formula, space group, system, theory, remark, ΔE_f [eV atom⁻¹], measured
NiVSi, "F-43m, No. 216", -, PBE, -, -0.32, -
tantalum(V) oxide, "Cmmm, No. 65", -, PBE, -, -2.84, Ta2O5 (phase not stated): formation enthalpy = -3.09 eV/atom (298 K)
geversite (platinum diantimonide), -, -, PBE, -, -0.46, "formation enthalpy = -159.6 kJ/mol (powder, high-temperature direct synthesis calorimetry)"
Janus SnSSe, -, -, LDA, -, -0.42, -
NiPtSi2, "Pmc2_1, No. 26", -, LDA, -, -0.67, -
Ga4InAlSe6, -, nanosheet, LAK, doubtful: it includes the strain energy of another functional's geometry, -0.70, -
W2TaSi6, "C2/m, No. 12", -, PET-OMat-S (machine-learned potential), -, -0.35, -
ordered Ge1.25Si0.75C, "Pm, No. 6", -, LDA, doubtful: it includes the strain energy of another functional's geometry, 0.49, -
hafnium(IV) carbide, "P6_3mc, No. 186", -, PET-OMAD-S (machine-learned potential), -, -0.39, HfC (Fm-3m): formation enthalpy = -208 kJ/mol (298 K)
NbP, I41md, -, PET-MAD-S 1.6 (machine-learned potential), -, -1.11, -
TiSi, Cmmm, -, LDA, doubtful: it includes the strain energy of another functional's geometry, -0.63, TiSi (Pnma): formation enthalpy = -39.2 kcal/mol (298 K)
Ga2InAl3As6, "P1, No. 1", -, LAK, doubtful: it includes the strain energy of another functional's geometry, -0.51, -
PtNiAl2, P21, -, PBE, doubtful: it includes the strain energy of another functional's geometry, -0.81, -
rhombohedral caesium germanium bromide, -, -, PET-OMat-S (machine-learned potential), -, -1.27, -
SnPI, "Cm, No. 8", -, PBE+D3(BJ), doubtful: it includes the strain energy of another functional's geometry, -0.13, -
ordered ZnS0.5Se0.5, "P6_3mc, No. 186", -, PBE+D3, doubtful: it includes the strain energy of another functional's geometry, -0.78, -
rhombohedral LaAlO3, R-3c, -, MACE-MPA-0 (machine-learned potential), -, -3.47, formation enthalpy = -3588 kJ/mol for La2Al2O6 (298 K)
AlB3N2As2, "Imm2, No. 44", -, r2SCAN, -, -0.12, -
Sn2SSe, R-3m, -, PET-OMAD-S (machine-learned potential), -, -0.45, -
GeSi2N4, "P2_1/m, No. 11", -, LDA, doubtful: it includes the strain energy of another functional's geometry, -1.21, -
Nb2SbO7F, "Amm2, No. 38", -, LDA, -, -2.62, -
niobium(IV) selenide, "P6_3/mmc, No. 194", "nanosheet, 1L", PET-OMat-S (machine-learned potential), doubtful: it includes the strain energy of another functional's geometry, -0.84, -
Nb6Ta4ZrHfN12, "Cm, No. 8", -, r2SCAN, -, -1.37, -
Y2LuLaO6, "Pm, No. 6", -, PBEsol, -, -3.58, -
NaLiTaNbO6, R3, -, MACE-MPA-0+D3(BJ) (machine-learned potential), -, -2.75, -
TiZrBa2O6, "P4mm, No. 99", -, MACE-MPA-0+D3(BJ) (machine-learned potential), -, -3.39, -
hexagonal BaTiO3, P63/mmc, -, r2SCAN, -, -3.40, "BaTiO3 (P4mm): formation enthalpy = -3.441 eV/atom (298 K, Barin's thermochemical tables)"
SnZnHgSe2S2, "C2, No. 5", -, PET-OMAD-S (machine-learned potential), -, -0.40, -
Co4ZrCaSi4, "C2/m, No. 12", -, SevenNet-l3i5 (machine-learned potential), -, -0.73, -
Al5Cu2Ni2Ir, "Cm, No. 8", -, PBEsol, -, -0.50, -
ZrPtGe2, Pmn21, -, PBEsol, -, -0.63, -
NaCl-type strontium monotelluride, -, -, LAK, doubtful: it includes the strain energy of another functional's geometry, -1.90, -